Calculated properties

We ran HSE06 hybrid DFT on Ti3TaNb2GeSi2 [Ima2] and found that its calculated VBM–CBM gap is 0.00 eV. We ran HSE06 hybrid DFT on cubic Ta6GeSb [Pm-3] and found that its calculated VBM–CBM gap is 0.00 eV. When Al4SnGeTe2 [I-4] (+1.2% uniaxial strain along [110]) is calculated with HSE06 hybrid DFT, the calculated VBM–CBM gap is 1.46 eV. Measurements on Xe (solid) find a band gap of 9.3 eV (at normal density). We ran r²SCANh on Xe [P63/mmc] and found that its calculated VBM–CBM gap is 7.54 eV. When K2CuC2O6 [Fdd2] (at 3 GPa) is calculated with HSE06 hybrid DFT, the calculated VBM–CBM gap is 3.94 eV. In experiments on unstrained Y2SiO5 (C2/c), the optical gap is 6.69 eV (8 K). When X2-Y2SiO5 (ε_biax = +1.5% in the (010) plane) is calculated with CAM-B3LYP, the calculated VBM–CBM gap is 9.59 eV. We ran DFT-LDA on double perovskite OsNiBa2O6 and found that its calculated VBM–CBM gap is 0.00 eV. We ran HSE06+D3(BJ) on V2Sn3S6Se4 [P3m1] and found that its calculated VBM–CBM gap is 0.00 eV.